DFT results

We ran PBEsol on monoclinic CdI3 (C2, #5) (biaxially strained by +0.8% in the (100) plane) and found that its mean atomic volume is 43.5 Å3/atom.
We ran BEEF-vdW on tetragonal Nb2IrGe2 (P4/mbm, #127) and found that its mean atomic volume is 16.4 Å3/atom.
We ran PET-MAD-S 1.6 (machine-learned potential) on orthorhombic copper cadmium tin sulfide (Pmm2, #25) and found that its mean atomic volume is 21.4 Å3/atom.
We ran PBEsol on Sr3Nb2TiO9 (P-3m1) and found that its mean atomic volume is 12.6 Å3/atom.
When hexagonal Pd3Cd (P6_3/mmc, #194) is calculated with r2SCAN, the mean atomic volume is 15.9 Å3/atom.
We ran HSE06 on monoclinic CsNaZnS2 (C2/c, #15) and found that its mean atomic volume is 26.7 Å3/atom.
When monoclinic indium niobate (C2/c, #15) is calculated with SevenNet-0+D3(BJ) (machine-learned potential), the mean atomic volume is 12.1 Å3/atom. In the lab, InNbO4 (P2/c) shows a volume of 11.96 Å³/atom (diffraction).
We ran vdW-DF2 on cubic SiC2N4 (Pn-3m, #224) (biaxially strained by +1% in the (001) plane) and found that its mean atomic volume is 21.3 Å3/atom.